Calculated properties

Crystal, Symmetry, System, Functional, Remark, Result, measured
HfTiO4, P21212, -3% biaxial strain in the (001) plane, PBE, doubtful, energy relative to the unstrained cell 21.71 meV/atom, -
Y2ZrO5, C2/c, under biaxial strain of +2.25% in the (001) plane, SCAN, -, calculated band gap 4.73 eV, -
Sn2SbNbO6, Pmm2, -, HSE06, -, calculated band gap 0.00 eV, -
strontium cerium oxide, P3m1, "ε_biax = -4.5% in the (0001) plane, all other strains zero", PBE, -, calculated smallest direct gap 2.120 eV, -
rutile titania, P42/mnm, applied [110]–[001] shear of +5.4%, vdW-DF, without LO-TO splitting, highest zone-center phonon 764 cm⁻¹, "unstrained TiO2 (rutile, P42/mnm): highest zone-centre phonon = 826 cm⁻¹ (Raman-active B2g mode)"
zinc germanium dinitride, P-6m2, -, PET-OMAD-S (machine-learned potential), -, volume 11.0 Å³ per atom, ZnGeN2 (Pna21): volume = 11.40 Å³/atom (diffraction)
hcp magnesium metal, P63/mmc, -, PBE, -, mean Fermi velocity 9.967 10⁵ m/s; shear modulus (Hill average) 19.11 GPa; Young's modulus (Hill average) 48.84 GPa; elastic constant C11 63.12 GPa; elastic constant C12 26.29 GPa; elastic constant C13 21.26 GPa, "shear modulus = 17.7 GPa (hexagonal), Young's modulus = 44.7 GPa (isotropic), C11 = 59.4 GPa (hcp, single crystal, 300 K), C12 = 26.1 GPa (hcp), C13 = 21.55 GPa (hcp, 240 K)"
zinc aluminum sulfide, -, atomically thin sheet, PBE+D3, -, calculated band gap 1.63 eV, -
ceria (cerium(IV) oxide), Fm-3m, -1% uniaxial strain parallel to [110], HSE06, -, calculated smallest direct gap 3.571 eV, "unstrained CeO2 (cubic fluorite, Fm-3m): smallest direct gap = 3.27 eV (powder, UV-vis absorption)"
MoSeTe, P-3m1, -, PBE+D3(BJ), -, volume 21.9 Å³ per atom, -
CsAu3O2, P-3m1, -, PBEsol+U, doubtful: it relaxed to a cell whose proportions differ from the given one's by over 8%, hole mass (harmonic mean over directions) 0.486 m_e; shear modulus (Hill average) 7.06 GPa; Young's modulus (Hill average) 18.61 GPa; elastic constant C11 42.06 GPa; elastic constant C12 22.63 GPa, -
AgInBi2, P-6m2, constrained to the AgInSn2 lattice, PBEsol, doubtful, density of states within about 0.2 eV of the Fermi level 0.488 states/eV per atom, -
α-tungstic oxide, P4/nmm, -, PBEsol, -, elastic constant C33 240.3 GPa; elastic constant C44 60.75 GPa; Poisson's ratio (Hill average) 0.273; longitudinal speed of sound in a polycrystal 6.811 km/s; transverse speed of sound in a polycrystal 3.805 km/s; elastic Debye temperature 524.1 K, "WO3 (phase not stated): Debye temperature = 380 K (1 to 55 K, calorimetric, heat capacity)"
Cu5AuSn2, Amm2, -, PBEsol, -, volume 14.8 Å³ per atom, -
Pb2NbSnO6, Pmm2, -, SevenNet-0 (machine-learned potential), -, lowest optical phonon at the zone centre (negative if imaginary) -93.72 cm⁻¹, -
tungsten(IV) selenide, -, "atomically thin sheet, in-plane strain: -0.5%, biaxial", PBEsol, -, calculated smallest direct gap 1.762 eV, -
Fe6GaSn, P4/mmm, -, PBEsol, -, lattice constant a 3.701 Å; lattice constant c 7.229 Å; density 8.779 g/cm³; mean distance to the nearest neighbour 2.549 Å; shortest distance from Sn to its first shell of neighbours 2.617 Å; longest distance from Sn to its first shell of neighbours 2.649 Å, -
Ba2SnTiO6, Fm-3m, -, PBE, -, volume 13.8 Å³ per atom, -
C49 TiSi2, Cmcm, -, PET-MAD-S 1.6 (machine-learned potential), -, formation energy -0.55 eV per atom, "TiSi2 (Fddd): formation enthalpy = -170 kJ/mol, or -0.59 eV per atom (give or take 0.029, by high-temperature calorimetry)"
BaCaOSe, P4/mmm, -, GLLB-SC, doubtful, hole mass (harmonic mean over directions) 1.227 m_e, -
zincblende beryllium sulphide, -, -, PBEsol, -, lattice constant a 4.840 Å; density 2.406 g/cm³; mean distance to the nearest neighbour 2.096 Å, "a = 4.863 Å (zinc blende, 298 K, X-ray diffraction), density = 2.36 g/cm³ (cubic, 298 K)"
A15 V3Ge, Pm-3n, -0.75% uniaxial strain along [001], PBE, -, volume 13.5 Å³ per atom, unstrained V3Ge (Pm-3n): volume = 13.48 Å³/atom (diffraction)
K2Sn2CS, P3m1, -, PBE, -, lattice constant a 3.743 Å; lattice constant c 12.70 Å; density 3.877 g/cm³; mean distance to the nearest neighbour 2.689 Å; shortest distance from C to its first shell of neighbours 2.281 Å; longest distance from C to its first shell of neighbours 2.281 Å, -
SnGe5O3Se3, -, sheet, PBEsol, -, calculated smallest direct gap 1.712 eV, -
SrP2Cr2O8, P1, -, PBE+U, -, magnetic moment 0.61 μB per atom, -
2H-carborundum, -, -1% uniaxial strain parallel to [11-20], PBEsol, -, mean transverse strain 0.145 %, -
Cd2MnZnTe4, Cm, -, PBE, -, mean distance from the Te site to its 4 nearest neighbours 2.791 Å, -
Ge4SSeTe2, Pm, at 1.5 GPa, rev-vdW-DF2, -, volume 24.2 Å³ per atom, -
Fe2CoPd, P4/mmm, constrained to the Fe2CoNi lattice, PET-OMat-S (machine-learned potential), without LO-TO splitting, highest zone-center phonon 270 cm⁻¹, -
HfSTe, -, "atomically thin sheet, in-plane strain: +0.75%, biaxial", PET-MAD-S 1.6+D3(BJ) (machine-learned potential), without LO-TO splitting, highest zone-center phonon 300 cm⁻¹, -
SnOS, P213, -, CHGNet 0.3.0 (machine-learned potential), -, bulk modulus 106 GPa, -
Au2Ga2SSe3, P3m1, -, optB88-vdW, -, density of states within about 0.2 eV of the Fermi level 0.573 states/eV per atom, -